First-principles data

KLaTe2(10-14) slab (#166) | r2SCAN+rVV10 (remark: about 0.5 eV less on a face of like energy) | electron affinity Eea calculated with a semilocal XC functional: 3.02 eV | semilocal IP: 4.94 eV
cubic SrTiO3(110) slab (#221) | r2SCAN+rVV10 | electron affinity Eea calculated with a semilocal XC functional: 4.18 eV | semilocal IP: 6.45 eV [experiment: SrTiO3 (Pm-3m): electron affinity = 3.9 eV; SrTiO3 (cubic perovskite, Pm-3m): ionisation energy = 7.5 eV ((001) face, photoelectron spectroscopy)]
NaPb2BiO6(10-10) slab (#146) | r2SCAN meta-GGA | electron affinity Eea calculated with a semilocal XC functional: 4.85 eV | semilocal IP: 5.95 eV
InSbSe3(001) slab (#62) | r2SCAN+rVV10 | electron affinity Eea calculated with a semilocal XC functional: 4.58 eV | semilocal IP: 5.72 eV
Mg2HgS3(010) slab (#43) | r2SCAN+rVV10 | electron affinity Eea calculated with a semilocal XC functional: 4.36 eV | semilocal IP: 6.56 eV
Sr6YSc(BO3)6(3-2-12) slab (#148) | r2SCAN meta-GGA | electron affinity Eea calculated with a semilocal XC functional: 1.14 eV | semilocal IP: 6.39 eV
wurtz-stannite Ag2CdSiS4(010) slab | r2SCAN+rVV10 | electron affinity Eea calculated with a semilocal XC functional: 4.15 eV | semilocal IP: 5.65 eV
Ba3La4O9 (R3), (02-21) surface | r2SCAN meta-GGA (remark: a learned potential puts a cut that couldn't be used 0.19 J/m² lower) | electron affinity Eea calculated with a semilocal XC functional: 0.02 eV | semilocal IP: 3.37 eV